Relaxed structures from a DFT study of Au on La's site in LaAlO3 (R-3c)

They can include metastable forms and reference structures, such as a clean host or a free molecule. Learned potentials proposed many of the starting structures, and made any amorphous part.

A periodic cell (Al16AuLa15O48, charge +1, net moment 1 μB), relaxed in DD-RSH-CAM with forces of up to 0.13 eV/Å left:
80
Lattice="-5.3688 3.0997 8.7405 -5.3688 -3.0997 -8.7405 0 -6.1993 8.7405" pbc="T T T"
Au -4.921 -3.876 -5.466
Al -8.011 -1.57 -4.393
O -5.192 -4.463 -3.558
O -6.822 -2.308 -3.154
O -4.068 -2.041 -3.135
Al -5.355 -3.029 -2.213
O -6.602 -4.089 -1.199
O -3.94 -3.862 -1.193
La -8.025 -1.55 -1.155
La -2.692 -1.53 -1.096
La -5.384 -6.223 -1.035
O -5.504 -1.638 -0.945
Al -5.376 -0.001 0.001
O -1.564 -0.595 0.946
O -5.327 -7.642 0.961
O -2.571 -3.059 1.037
O -7.936 -2.995 0.951
O -6.779 -5.42 1.141
O -4.099 -5.287 1.085
La -5.323 -3.136 1.076
O -6.888 -0.515 1.108
O -4.191 -0.867 1.197
O -9.641 -0.837 1.365
Al -7.919 -1.596 2.119
Al -2.678 -1.483 2.148
Al -5.374 -6.247 2.204
O -1.071 -2.096 3.131
O -3.925 -6.844 3.225
O -6.563 -2.213 3.168
O -6.723 -6.957 3.275
La -7.963 -4.803 3.274
O -5.439 -4.66 3.323
La -2.737 -4.698 3.279
O -9.223 -2.628 3.276
O -3.824 -2.492 3.317
La -5.301 0.023 3.273
O -2.845 -0.026 3.329
O -8.385 -0.122 3.419
Al -2.747 -7.722 4.403
Al -5.342 -3.098 4.368
La -5.383 -6.231 5.431
O -8.027 -6.137 5.409
O -2.52 -6.1 5.354
O -6.834 -3.715 5.423
O -1.479 -3.587 5.443
O -5.279 -1.508 5.384
La -2.697 -1.479 5.443
O -6.801 0.694 5.513
O -4.107 0.904 5.468
O -4.144 -3.955 5.557
O -9.548 -3.921 5.607
La -7.961 -1.571 5.569
Al -5.353 -0.016 6.548
Al -8.057 -4.664 6.578
Al -2.683 -4.644 6.551
O -6.587 -5.381 7.532
O -1.202 -5.35 7.497
O -3.917 -5.62 7.646
La -5.328 -3.172 7.643
O -6.614 -0.95 7.646
O -3.935 -0.748 7.572
O -9.27 -5.63 7.75
O -8.125 -3.171 7.726
O -5.427 1.478 7.745
O -2.787 -3.189 7.76
Al -8.051 -1.574 8.746
Al -2.672 -1.557 8.716
Al -0.068 -6.175 8.766
O -5.242 -4.586 9.733
La -5.405 -0.095 9.728
La -2.659 -4.661 9.865
La -8.117 -4.609 9.857
O -6.793 -2.385 9.907
O -4.103 -2.139 9.872
Al -5.387 -3.124 10.924
O -6.673 -4.136 11.974
O -3.987 -3.821 11.97
O -5.546 -1.624 12.125
Al -5.396 -0.14 13.174
La -5.365 -3.163 14.223
